DFT results

## TiMoCN (space group #160)
MACE-MPA-0 (machine-learned potential) results
formation energy per atom: -0.78 eV/atom

## α-PbO2-type GeO2
DFT-r2SCAN results
remark: doubtful: it includes the strain energy of another functional's geometry
formation energy per atom: -1.77 eV/atom
expt.: GeO2 (phase not stated): formation enthalpy -580 kJ/mol (298 K)

## LaLuAl2O6 (space group #155)
DFT-r2SCAN results
remark: doubtful: it includes the strain energy of another functional's geometry
formation energy per atom: -3.62 eV/atom

## V2TaNbO8 (space group #44), ferromagnetically ordered
DFT-PBEsol results
formation energy per atom: -2.66 eV/atom

## LuYAl2O6 (space group #51), Pmma ordered phase, 33% dissimilar pairs
DFT-PBE results
formation energy per atom: -3.29 eV/atom

## K2As2SnS6 (space group P-3)
rev-vdW-DF2 results
formation energy per atom: -0.72 eV/atom

## orthorhombic ZnGeN2
PBE+D3(BJ) results
remark: doubtful: it includes the strain energy of another functional's geometry
formation energy per atom: -0.24 eV/atom

## TiHfO4 (space group #65)
DFT-PBEsol results
formation energy per atom: -3.36 eV/atom
expt.: TiHfO4 (orthorhombic alpha-PbO2 type, disordered, Pbcn): formation enthalpy -2034 kJ/mol (powder, 298 K, oxide-melt solution calorimetry with tabulated oxide enthalpies)

## Ta2NbP3 (space group #189)
SevenNet-l3i5 (machine-learned potential) results
formation energy per atom: -0.98 eV/atom

## W3Mo2Si10 (space group #12)
DFT-PBEsol results
formation energy per atom: -0.51 eV/atom

## BaCa2Mn2O7 (space group #63)
PBE+U results
formation energy per atom: -2.60 eV/atom

## PbGeBr4 (space group #12)
WC results
remark: doubtful
formation energy per atom: -0.76 eV/atom

## YPt2Si2 (space group #139)
MS2 results
remark: doubtful: it includes the strain energy of another functional's geometry
formation energy per atom: -0.96 eV/atom

## Nb2WMoSe8 (space group #44)
SevenNet-0 (machine-learned potential) results
remark: doubtful: it includes the strain energy of another functional's geometry
formation energy per atom: -0.74 eV/atom

## GaScN2 (space group #123)
RPBE results
formation energy per atom: -0.71 eV/atom

## NaCu3O2 (space group #166)
r2SCAN+D3(BJ) results
remark: doubtful: it includes the strain energy of another functional's geometry
formation energy per atom: -0.67 eV/atom

## MoNb7N8 (space group #10)
DFT (LDA) results
formation energy per atom: -1.52 eV/atom

## YGaAl2N4 (space group #156)
DFT (LDA) results
formation energy per atom: -1.39 eV/atom

## B2 TiRu (space group Pm-3m)
vdW-DF-cx results
formation energy per atom: -0.74 eV/atom
expt.: formation enthalpy -154 kJ/mol (by calorimetry)

## Hf3WFe8 (space group #156)
SCAN results
remark: doubtful: it includes the strain energy of another functional's geometry
formation energy per atom: -0.15 eV/atom

## Cd3PBi (space group #67)
RPBE results
formation energy per atom: 0.11 eV/atom

## Pb3GaPO7 (space group P63mc)
DFT-PBE results
formation energy per atom: -1.58 eV/atom

## NiPtCu6 (space group Fm-3m)
RPBE results
formation energy per atom: -0.05 eV/atom

## BaPd2Bi2 (space group #123)
DFT-PBEsol results
formation energy per atom: -0.50 eV/atom

## Ag2CuSn (space group #11)
DFT-PBEsol results
formation energy per atom: -0.01 eV/atom

## Ga8Se5S3 (space group #156)
DFT (LDA) results
remark: doubtful: it includes the strain energy of another functional's geometry
formation energy per atom: -0.60 eV/atom

## Hf2MnCo (space group I4mm)
SevenNet-l3i5 (machine-learned potential) results
formation energy per atom: -0.35 eV/atom

## Zr3Co3Ge2Si (space group #174)
DFT-PBEsol results
formation energy per atom: -0.77 eV/atom

## Sn3P4 (space group #176)
DFT-PBE results
formation energy per atom: 0.26 eV/atom

## Zn4SnSiO8 (space group #216)
DFT-PBE results
formation energy per atom: -1.63 eV/atom

## Zr3CN2 (space group #12)
DFT-r2SCAN results
formation energy per atom: -1.70 eV/atom

## TaNbP2 (space group Imm2)
DFT-PBEsol results
formation energy per atom: -1.07 eV/atom